CdAg₂SiSe₄ [#121], neutral vacancy on the cadmium sublattice by r2SCAN+rVV10 → net magnetic moment of the vacancy supercell relative to the pristine supercell 0.00 Bohr magnetons
W₂Ba₃O₉ [#167] by r2SCAN+rVV10 → E_form -3.0 eV/atom
Zn6VO4(PO4)3 [P1], In on V's site by the study of a defect (r2SCAN, along one configuration coordinate) → full width at half-maximum (FWHM) of the defect-related PL band at 300 K 0.72 eV, HR factor of the defect 30.3
ZnIr₅Mg₂B₂ [#127] by r2SCAN → E_form -0.5 eV/atom
alpha-Si₃N₄ by SCAN → magnetic moment per atom 0.0 μB per atom
Ti₁₂Sn₃O₃₂N [#5] by r2SCANh → bandgap calculated with spin–orbit coupling (SOC) 2.51 eV, theoretical density 4.73 g/cm³, formation energy with respect to competing phases 92 meV atom⁻¹
RuN₂ [#58] by r2SCAN → bulk modulus B 311 GPa [experimental value: bulk modulus 330 GPa (equation of state)]
MgAg₂SiTe₄ [#121] by r2SCAN → mean atomic volume 31 A^3/atom